First-principles data

- Ca3CoNb2O9 [P21/c]: DFT-HSE06 calculated energy gap 3.57 eV
- orthorhombic CdErCsTe3 [Cmcm, #63]: DFT-r2SCAN (remark: 4f levels left out) calculated energy gap 1.94 eV
- fergusonite NbLuO4: G0W0 with spin-orbit coupling calculated energy gap 5.78 eV
- LaAgF4 [P4/mmm]: G0W0 with spin-orbit coupling calculated energy gap 6.16 eV
- tetragonal Cu4LaGeP2 [P4/nmm, #129]: r2SCAN+rVV10 calculated energy gap 0.00 eV
- hexagonal BiCuBa [P63/mmc, #194]: DFT-r2SCAN calculated energy gap 0.00 eV
- BeGeN2 [I-42d]: DFT-r2SCAN calculated energy gap 3.79 eV; vs measured: BeGeN2 (Pmc21): band gap 4.9 eV (powder, diffuse reflectance)
- tetragonal Hg2Sr3 [P4/mbm, #127]: DFT-r2SCAN calculated energy gap 0.00 eV